TaIn (Pm-3m) by PBE => crystallographic density D_x 12.47 g/cm3, average nearest-neighbour interatomic distance 2.947 angstrom, mean Ta–neighbor distance (8 nearest neighbors) 2.947 angstrom, mean In–neighbor distance (8 nearest neighbors) 2.947 angstrom
Cd2ZnTe3 (Imm2) by SevenNet-0 (machine-learned potential) => V/N 34 Å³/atom
CrTe, (10-10) film, about 10 Å thick, with S for the outermost Te by HSE06 => maximum site-projected spin moment 3.959 Bohr magnetons
AlGaAsSb (Pm) by PBEsol+D3(BJ) (remark: doubtful: it includes the strain energy of another functional's geometry) => Ga2AsSb–Al2AsSb mixing energy (P3m1 endmembers as reference) 4.534 meV/atom
(100)-oriented Mg3NP surface (Pnma), d_slab = 11.8 Å by PBE => ionization potential 3.4 eV
BaPbTiSnO6 (Pm) by MACE-MPA-0 (machine-learned potential) => highest zone-center phonon frequency of the computed cell 657.2 cm^-1, BaPbTi2O6–BaPbSn2O6 mixing energy (Pmm2 endmembers as reference) 3.453 meV/atom
(100)-oriented BaClBr surface (P4/nmm), d_slab = 4.9 Å by rev-vdW-DF2 (remark: doubtful: it includes the strain energy of another functional's geometry) => surface energy σ 0.2 J m⁻²
Fe3Si (Fm-3m) by PBEsol => V/N 11 Å³/atom; vs observed: volume 11.24 Å³/atom (diffraction)
(0001)-oriented LiAg2 surface (P-3m1), d_slab = 20.4 Å by PBE => mean density of states in a window of roughly ±0.2 eV centred on E_F 0.287 states/eV per atom
cubic SrF2 (Fm-3m), (111) surface, 16.9 Å film by PBEsol (remark: doubtful: it includes the strain energy of another functional's geometry) => surface energy σ 0.4 J m⁻²; vs observed: surface energy 0.42 J/m² (single crystal, (111) face, cleavage)
(100)-oriented Ga5P2As2Sb surface (I-4m2), d_slab = 4.0 Å by PBE => ionization potential 4.6 eV
(10-10)-oriented Ti3CN2 surface (P-3m1), d_slab = 7.9 Å by PBE => mean density of states in a window of roughly ±0.2 eV centred on E_F 0.415 states/eV per atom
RbLuOS (R3m) by PBE => electron effective mass 0.36 m_0
(110)-oriented BaSi2 surface (I41/amd), d_slab = 8.3 Å by r2SCAN+rVV10 => vacuum work function 3.2 eV
Cd4MnTe5 (I-4), V_Te^{×} (next to 4 Cd), 30-atom host supercell by PBE => net μ_spin per cell 15 Bohr magnetons, maximum site-projected spin moment 4.648 Bohr magnetons
Ge6SnC (Cm) by PBEsol => mean Sn–neighbor distance (4 nearest neighbors) 2.626 angstrom, mean C–neighbor distance (4 nearest neighbors) 2.112 angstrom
In2Ga2SSe3 (Cm) by PET-OMat-S+D3(BJ) (machine-learned potential) => Voigt–Reuss–Hill shear modulus 16.80 GPa, Young's modulus E in the Hill approximation 42.34 GPa, Poisson's ratio (Voigt–Reuss–Hill average) 0.260
TaW3S6Te2 (P3m1) by LDA (remark: doubtful: it includes the strain energy of another functional's geometry) => ΔH_f -0.8 eV/atom
(110)-oriented chalcopyrite CuInS2 surface, d_slab = 3.9 Å by PBE => average nearest-neighbour interatomic distance 2.322 angstrom, extent of the slab's atomic coordinates along the surface normal 2.512 angstrom, shortest interatomic distance 2.223 angstrom
(11-20)-oriented Mg2AsI surface (R3m), d_slab = 4.4 Å by HSE06@PBE => theoretical direct band gap 2.864 eV
Ti2Ga (P63/mmc), Ge substituting for Ga, 1 in 12 by LDA => mean density of states in a window of roughly ±0.4 eV centred on E_F 0.995 states/eV per atom
(11-20)-oriented Ti2Co3Al3 surface (R3m), d_slab = 4.1 Å by PBEsol => vacuum work function 3.9 eV
In3Se2S (Cm) by PBE+D3(BJ) => average interlayer distance d 8.219 angstrom
SnGeSi2O8 (Pmmm) by PBEsol => bulk modulus 244 GPa